We ran r2SCAN on AlPd6Ta (space group P4/mmm, no. 123) (+1% [001] uniaxial strain) and found that its cell parameter a is 3.897 Å, its lattice constant c is 7.875 Å, its mass density is 11.75 g/cm³, its nearest-neighbor distance averaged over all atoms is 2.756 Å, its shortest Ta–neighbor distance in the first coordination shell is 2.756 Å and its maximum first-shell Ta–neighbour separation r_max is 2.758 Å. When SnAsSe2 (space group P21/m) is calculated with HSE06, the D(E) averaged from about 0.2 eV below to about 0.2 eV above EF is 0.162 states/eV per atom. We ran HSE12 on Sr2ZnPBi (space group Cmc21) (at 4 GPa) and found that its strong-absorption onset (α = 10 μm⁻¹) is 2.174 eV, its R(589 nm) is 33.08 %, its n(589 nm) is 3.651, its imaginary refractive index (589 nm) is 0.437, its n(193 nm) is 1.509 and its imaginary refractive index (193 nm) is 2.079. We ran MACE-MPA-0 (machine-learned potential) on HgMg5S4Se2 (space group P3m1, no. 156) and found that its volume per atom is 25.2 Å³ per atom. When FeMn2Nb (space group P4/mmm, no. 123) is calculated with WC, the D(E) averaged from about 0.2 eV below to about 0.2 eV above EF is 1.127 states/eV per atom, the average Fermi velocity is 2.578 10⁵ m/s, the electron spin polarization in an energy window around EF is 40.83 % and the maximum local spin moment is 2.050 μ_B. When rhombohedral AlLaO3 ((10-10) biaxial strain, ε = +1%) is calculated with LAK, the calculated bandgap is 4.54 eV. Measurements on unstrained AlLaO3 (R-3c) find a band gap of 5.6 eV (single crystal, optical measurement). We ran PET-MAD-S 1.6 (machine-learned potential) on Al5N2PAs2 (space group R3m) and found that its Voigt–Reuss–Hill shear modulus is 50.74 GPa, its aggregate Young's modulus Y (VRH) is 129.7 GPa, its elastic modulus C11 is 151.3 GPa, its elastic modulus C12 is 57.17 GPa, its elastic modulus C13 is 59.34 GPa and its elastic modulus C33 is 240.1 GPa. We ran r2SCAN on HgCdSTe (space group P3m1, no. 156) ((11-20) biaxial strain, ε = +1%) and found that its strain perpendicular to the (11-20) plane is -1.065 %.